Within DFT (PBE), Ge3Si5 (space group P3m1) (-1% biaxial strain in the (0001) plane) is found to have a volume of 21.3 Å³ per atom.

trigonal Ti2CuAl intermetallic (space group P3m1, no. 156) was studied in DFT (PBEsol), where its volume equals 15.1 Å³ per atom.

MgZnO2 (space group P4/mmm) (-4.5% uniaxial strain along [100]) was studied in rigid-ion Morse (force field), where its volume equals 9.1 Å³ per atom.

tetragonal thallium potassium lead iodide (TlKPb2I6) (space group P4/mmm, no. 123) was studied in DFT (PBE), where its volume equals 52.0 Å³ per atom.

monoclinic HfSiO4 (space group C2, no. 5) was studied in DFT (PBE), where its volume equals 23.7 Å³ per atom. In the lab, HfSiO4 (I41/amd) shows a volume of 10.73 Å³/atom (diffraction).

Within PBE+U, Na5MnO4 (space group Pmn21) is found to have a volume of 14.1 Å³ per atom.

Within DFT (r2SCAN), orthorhombic lanthanum niobium oxide (La3NbO7) (space group Cmcm, no. 63) (-2.4% equibiaxial strain in (001)) is found to have a volume of 14.5 Å³ per atom. As measured, unstrained La3NbO7 (Cmcm) has a volume of 15.01 Å³/atom (diffraction).

Within DFT (PBE), Ba3LaAs2 (space group Immm) is found to have a volume of 35.9 Å³ per atom.

orthorhombic Re3Cr3Pt2 intermetallic (space group Amm2, no. 38) was studied in PET-OMat-S (machine-learned potential), where its volume equals 14.1 Å³ per atom.

Within GFN1-xTB (tight binding), trigonal GeSi7C8 (space group P3m1, no. 156) ([0001] axis strained uniaxially by +1.5%) is found to have a volume of 11.5 Å³ per atom.

tetragonal NiAg3 intermetallic (space group P4/mmm, no. 123) ([110] axis strained uniaxially by -1%) was studied in DFT (PBEsol), where its volume equals 15.0 Å³ per atom.

Within DFT (PBE), PbHfNSb (space group P3m1) is found to have a volume of 23.9 Å³ per atom.

rhombohedral Hg2SSe (space group R3m, no. 160) was studied in DFT (PBEsol) (remark: doubtful), where its volume equals 27.2 Å³ per atom.

Within PBE+D3(BJ), NbWMo2Se8 (space group P3m1) (at 4 GPa) is found to have a volume of 18.8 Å³ per atom.

monoclinic Ge2Sb2Se5 (space group Cm, no. 8) (+0.8% equibiaxial strain in (010)) was studied in optB88-vdW, where its volume equals 28.2 Å³ per atom.

Within DFT (LDA), AlNi (space group R-3m) is found to have a volume of 11.7 Å³ per atom. Experiment gives AlNi (Pm-3m) a volume of 11.96 Å³/atom (diffraction).

Within DFT (PBEsol), orthorhombic W6Ag intermetallic (space group Fmmm, no. 69) (-0.8% equibiaxial strain in (100)) is found to have a volume of 15.7 Å³ per atom.

monoclinic titanium tantalum carbide (Ti2Ta3C5) (space group C2/m, no. 12) was studied in DFT (r2SCAN), where its volume equals 10.8 Å³ per atom.

orthorhombic Ti3Nb3Ga2 intermetallic (space group Pmm2, no. 25) was studied in DFT (PBEsol), where its volume equals 16.2 Å³ per atom.

Within RPBE, RuNi2Sn (space group Fm-3m) is found to have a volume of 14.3 Å³ per atom.

rhombohedral HfWCN (space group R3m, no. 160) (at a pressure of 10 GPa) was studied in MACE-MPA-0 (machine-learned potential), where its volume equals 10.7 Å³ per atom.

Within DFT (PBE), trigonal CdSiN2 (space group P3m1, no. 156) (at a pressure of 10 GPa) is found to have a volume of 11.6 Å³ per atom.

Within PBE+D4, monoclinic magnesium zinc selenide (MgZnSe2) (space group Cm, no. 8) is found to have a volume of 24.8 Å³ per atom.

FeC2N2S2 (space group P-1) (+1.6% biaxial strain in the (001) plane) was studied in rVV10, where its volume equals 16.0 Å³ per atom. As measured, unstrained FeC2N2S2 (C2/m) has a volume of 16.92 Å³/atom (10 K, diffraction).